Compound	Space group	Case	measured	Functional	Remark	Calculated minimum direct energy gap [eV]
rock-salt PbTe	Fm-3m	-	smallest direct gap 0.32 eV (rocksalt, 300 K)	GLLB-SC	-	1.333
Na6PbO5	I4mm	-	-	PBE0@PBE	-	3.203
SrPbTi2O6	P4/mmm	on the lattice of SrPbHf2O6	-	r2SCAN	-	2.008
InGa3Se3S	P3m1	at 3 GPa	-	r2SCAN+D3(BJ)	-	1.109
Ga3V3N8	Pm	+3% uniaxial strain along [001]	-	HSE06	-	1.671
Ca₂GeO₄	P2₁/c, monoclinic	-	-	RPBE	-	4.277
Ga₂O₃	C2/c, monoclinic	lattice fixed to that of Al₂O₃	unstrained Ga2O3 (β, C2/m): smallest direct gap 4.9 eV (ARPES)	PBE0@PBE	-	5.234
Rb₂S₃	Cmc2₁, orthorhombic	under biaxial strain of +1% in the (100) plane	-	HSE06@PBE	-	2.400
ordered In₀.₅Ga₀.₅Se₀.₅Te₀.₅	R3m, rhombohedral	under biaxial strain of +1% in the (0001) plane	-	B3LYP	doubtful: the step to a band edge, which was taken from another method's bands, may not hold here	0.372
MgCd₂S₂Se	P3m1, trigonal	under biaxial strain of -0.8% in the (112̄0) plane	-	PBE+D3	-	1.119
BiSbSeTe2	-	sheet	-	HSE03	-	1.322
InYO₃	P3m1, trigonal	lattice fixed to that of LaYO₃	-	WC	-	1.137
Ba₂TiSnO₆	P4/mmm, tetragonal	[001] axis strained uniaxially by -1%	-	HSE06	-	4.369
InGa4P5	Imm2	-	-	LDA	-	1.322
Y₂Si₃O₉	P6₃/mcm, hexagonal	-	-	PBE	-	5.055
K3NbO8	I-42m	-	-	HSE06@PBE	-	5.258
Sn3S2Se4	-	sheet, +0.8% biaxial strain in its plane	-	HSE06	-	1.604
ordered Sn₀.₅Ge₀.₅O₂	P2₁/c, monoclinic	-	-	HSE06@PBE	-	2.848
InAl₂N₃	P3m1, trigonal	-	-	PBEsol	-	1.028
NaBiS₂	R3̄m, rhombohedral	at 3 GPa	NaBiS2 (alloy, Fm-3m): band gap 1.4 eV (nanostructure, optical absorption)	PBE+D3	-	1.474
ordered Sn₀.₂₅Si₀.₇₅O₂	P3m1, trigonal	-	-	r2SCAN	-	3.923
wurtzite AlP	P6₃mc, hexagonal	[11̄00] axis strained uniaxially by +3%	unstrained AlP (zincblende, F-43m): smallest direct gap 3.62 eV (300 K, excitonic gap, photoluminescence)	WC	-	1.939
ordered NaO₃Br₀.₅Cl₀.₅	Cm, monoclinic	-	-	PBE0@PBE	doubtful: differences from other cells or methods may come from unequal k-meshes, smearings or other settings	5.991
TiO₂	P3₂21, trigonal	ε_biax = +2.4% in the (112̄0) plane, all other strains zero	unstrained TiO2 (anatase, I41/amd): smallest direct gap 3.98 eV (experiment quoted from earlier work)	HSE06	-	4.840
Ba₂InNbO₆	P4/mmm, tetragonal	-	-	PBE	-	1.486
CaMgZn4As4	P2/m	+0.75% shear strain between [100] and [010]	-	PBE	doubtful: the gap is so narrow that the bands may be crossed or inverted	0.099
LaY₂ScO₆	R3, rhombohedral	-	-	HSE06	-	6.024
LaYAl2O6	R32	-1% uniaxial strain along [0001]	-	PBE	-	4.572
SiO2	Ima2	+2.25% biaxial strain in the (100) plane	unstrained SiO2 (P42/mnm): optical gap 8.75 eV (single crystal, 290 K, optical absorption threshold)	HSE06@PBE	-	7.518
HfF₂I₂	Cmmm, orthorhombic	at 1.5 GPa	-	HSE06@PBE	-	2.866
In₃Al₂GaS₆	-	2D sheet	-	LDA	-	2.113
RbI	Pm-3m	on the lattice of CsI	unstrained RbI (Fm-3m): band gap 6.37 eV	HSE06@PBE	-	4.238